DFT results

Formula & Symmetry & Functional & Volume [Å³/atom] & observed \\
\hline
FeRbCsH4 & I-4m2 & r2SCAN & 23 & - \\
B4P2AsSb & Cm & r2SCAN & 14 & - \\
MoAs2 & C2/m & PBEsol & 17 & MoAs2 (C2): volume 16.77 Å³/atom (diffraction) \\
Mo2Nb2O11 & R-3m & r2SCAN+D3(BJ) & 15 & - \\
PdTaF6 & C2/m & r2SCAN+D3(BJ) & 15 & - \\
SnPd4Ag & F-43m & PBEsol & 17 & - \\
Sr2SI2 & C2/m & PET-OMAD-S+D3(BJ) (machine-learned potential) & 34 & - \\
Ni8CuAu & C2/m & r2SCAN & 11 & - \\
In3AlZr8 & Imm2 & PBEsol & 21 & - \\
Ni2PtPd5Co4 & P1 & PBEsol & 13 & - \\
BiSbS4 & Cm & HSE06+D3 & 24 & - \\
ScLi2SbS4 & P2/m & PBEsol & 19 & - \\
KSmTe2 & R-3m & PBEsol & 36 & - \\
TiMgLi2O4 & I-4m2 & rigid-ion Morse (force field) & 9 & - \\
wurtzite HgTe & P63mc & PBEsol & 35 & HgTe (F-43m): volume 33.85 Å³/atom (diffraction) \\
BaCa3Mg4Bi8 & I4mm & optPBE-vdW & 32 & - \\
HgCd3Sn4Se8 & R3m & BEEF-vdW & 34 & - \\
Be2LiNaSb2 & P4mm & r2SCAN & 20 & - \\
Ti2CoS4 & C2/m & SevenNet-l3i5 (machine-learned potential) & 16 & - \\
Pd4Ru4Sb3As & P-43m & optB86b-vdW & 18 & - \\
AlFe2Hf & Immm & MACE-MPA-0 (machine-learned potential) & 14 & - \\
RhIr2Cr & I-4m2 & r2SCAN & 14 & - \\
PtFeTi2Sb2 & I-42d & HSE06 & 18 & - \\
SrP3 & C2/m & LAK & 23 & - \\